Compound & Symmetry & System & Functional & Result & lab value \\
\hline
cobalt gallium rhodium sulfide Co₂GaRh₃S₈ & R3̄m & - & r²SCAN+rVV10 & B_0 107 GPa & - \\
LiGaO2 & P212121 & - & r²SCAN & modulus of rigidity 48 GPa; Young's modulus E 124 GPa & - \\
CsInSe2 & C2/c & temperature: 300, mass of: Cs, mass: 23.0 & Boltzmann equation in r²SCAN+rVV10, with Cs's mass set to 23 & wave-like tunneling fraction of the lattice thermal conductivity at room temperature from the Boltzmann transport equation in r2SCAN with the mass of one element altered 38.48 %; four-phonon scattering fraction for heat-carrying modes at room temperature from the Boltzmann transport equation with r2SCAN and an altered atomic mass for one element 27.0 %; Λ_50 at room temperature (phonon BTE, r2SCAN, mass of one element changed) 12.1 nm; κ_ph,a (300 K, r2SCAN BTE, modified mass for one atomic species) 0.52 W m⁻¹ K⁻¹; b-axis lattice thermal conductivity at room temperature (BTE, r2SCAN) with the atomic mass of one element changed 0.51 W m⁻¹ K⁻¹; κ_ph ∥ c (300 K, phonon BTE, DFT-r2SCAN, modified mass for one element) 0.25 W m⁻¹ K⁻¹ & - \\
Dy₃GaSn₄ intermetallic & P6̄ & (101̄0) facet & r²SCAN & surface energy σ 0.7 J m⁻² & - \\
BeGa2GeN4 & Pmn21 & - & evGW0 from r²SCAN & E_g^dir (evGW₀) 4.55 eV & - \\
GeSi₂ & R3̄m & - & r²SCAN & E_form 0.0 eV atom⁻¹ & - \\
MgBe2Cl6 & I-42d & - & HSE & calculated E_g^dir 7.44 eV; calculated density 1.89 g/cm^3; E_hull (compound itself excluded from the hull) 49 meV atom⁻¹ & - \\
rubidium indium arsenide Rb₉In₄As₇ & Cmce & - & r²SCAN+rVV10 & calculated density 4.23 g/cm^3; E_hull (compound itself excluded from the hull) 23 meV atom⁻¹; cohesive energy per atom 2.54 eV atom⁻¹ & - \\
GeSi₂O₆ & P3₂ & - & r²SCAN & E_form -2.6 eV atom⁻¹ & - \\
Tb11CdAuGe8Si3O42 & C2/m & - & r²SCAN, harmonic & RMS displacement of Ge along one axis at 298 K (r2SCAN) 0.052 Å & - \\
BeInAsTe & R3m & temperature: 300 & Boltzmann equation in r²SCAN+rVV10 & average κ_lat (r2SCAN+vdW, 300 K) 13.5 W m⁻¹ K⁻¹; lowest directional κ_L at room temperature (r2SCAN, phonon BTE) 8.51 W m⁻¹ K⁻¹; ratio of maximum to minimum directional lattice thermal conductivity at room temperature from the Boltzmann transport equation with the r2SCAN functional 1.87; mean relative phonon linewidth at room temperature (BTE, r2SCAN) 0.87 %; relative coherence contribution to the lattice thermal conductivity at room temperature (BTE, r2SCAN) 1.19 % & - \\
Hf4TiO5 & P31m & - & r²SCAN+U & modulus of rigidity 135 GPa; Young's modulus E 333 GPa & - \\
mercury vanadium oxide HgV₂O₆ & C2/m & - & r²SCAN & volume 13 Å3/atom & HgV2O6 (Pbca): volume = 11.81 Å³/atom (diffraction) \\
bismuth zinc oxide BiZnO₃ & R3 & (0001) facet & r²SCAN & surface energy σ 0.6 J m⁻² & - \\
theta-TaN & - & - & r²SCAN & calculated density 15.03 g/cm^3; E_hull (compound itself excluded from the hull) 22 meV atom⁻¹; cohesive energy per atom 7.71 eV atom⁻¹; Fermi-level density of states 0.03 per eV per atom & TaN (hexagonal, P-62m): cohesive energy = 7.8 eV per atom (atomization enthalpy at 298 K, thermochemical cycle); TaN (phase not stated): density = 14.4 g/cm³ \\
ordered ZnTe₀.₈S₀.₂ & Imm2 & - & AMSET without the carriers' screening of phonons (r²SCAN's bands fitted to HSE06's, with spin-orbit coupling) & electron mobility at 600 K (AMSET) 152 cm² V⁻¹ s⁻¹; peak n-type thermoelectric power factor S²σ at 600 K from AMSET 4.7 μW/(cm K²); thermoelectric power from AMSET for 10¹⁹ electrons/cm³ at 600 K -165 μV/K; maximum figure of merit zT under electron doping at 600 K using an assumed lattice thermal conductivity 0.24; AMSET electron mobility along the second-best axis at 600 K 155 cm² V⁻¹ s⁻¹; electron POP scattering rate at 600 K (undoped crystal) 62.2 per ps & - \\